Calculated properties

formula, symmetry, case, lab value, functional, remark, average volume per atom [Å³/atom]
PtNiGeSi, No. 99, -, -, PET-OMat-S (machine-learned potential), -, 14
WC-type ZrSe, P-6m2, -, -, PET-OMat-S (machine-learned potential), -, 20
In3AlSb4, No. 38, -, -, r2SCAN, -, 34
Ru3Pt5, No. 65, -, -, PBEsol, -, 14
In5Ga2P5As2, Imm2, -, -, PBEsol, -, 25
ZnGa2Se4, No. 227, -3% uniaxial strain along [110], -, N12, -, 21
μ-Nb7Co6, -, at 8 GPa, -, r2SCAN, -, 14
Ti2MnFeIr2Al2, No. 115, -, -, HSE12, doubtful: the cell isn't fully relaxed, 14
InAlSbAs, No. 160, -, -, PBEsol+D3(BJ), -, 28
Hg4Zn4Se7Te, No. 156, -, -, r2SCAN, -, 27
ZrTi3S8, No. 12, -, -, PET-MAD-S 1.6+D3(BJ) (machine-learned potential), -, 20
Zn4SiGeO8, No. 12, -, -, HSE06, -, 10
GaAl3P2As2, Amm2, -, -, SevenNet-l3i5 (machine-learned potential), -, 22
Ba3Au2Zn2P4, No. 164, -3% biaxial strain in the (0001) plane, -, r2SCAN, -, 23
C26H10F4S4, No. 14, at 0.5 GPa, "C26H10F4S4 (P21/c) at ambient pressure: volume = 11.46 Å³/atom (113 K, diffraction)", rev-vdW-DF2, -, 11
CrPtPdNi, P2/m, -1.6% biaxial strain in the (010) plane, -, SevenNet-l3i5 (machine-learned potential), -, 13